calcium orthostannate [No. 55] was studied in rigid-ion Morse (force field), where its volume equals 13.2 Å³/atom. In the lab, it shows a volume of 13.02 Å³/atom (diffraction). RbAg3I6 [No. 65] (at 3 GPa) was studied in DFT (LDA), where its density of states within about 0.2 eV of the Fermi level equals 0.568 states/eV per atom. Si2CGe [No. 26] was studied in GFN1-xTB (tight binding) (remark: doubtful: so small a gap may close between the k-points), where its calculated band gap equals 0.08 eV. Within DFT-HSE06, B5Al3PSb7 [No. 25] (-0.8% uniaxial strain along [100]) (remark: doubtful) is found to have a calculated smallest direct gap of 0.211 eV. V2CSb [P63/mmc] was studied in DFT-PBEsol, where its density of states within about 0.2 eV of the Fermi level equals 1.015 states/eV per atom. Ti3VC2P2 [P-6m2] (P-6m2 order with 15% unlike pairs) was studied in PET-OMat-S (machine-learned potential), where its volume equals 12.2 Å³/atom. wurtzite CdS [P63mc] (+4.5% shear strain between [0001] and [11-20]) was studied in Stillinger-Weber (force field), where its energy relative to the unstrained cell equals 6.119 meV/atom and its shear stress equals 1.766 GPa. KBrF2 [No. 166] was studied in DFT-PBEsol, where its calculated band gap equals 2.53 eV.